Calculated properties

Calculations on hexagonal TaB₂ with DFT-PBE yield a volume of 9.2 Å³ per atom. As measured, it has a volume of 8.90 Å³/atom (diffraction).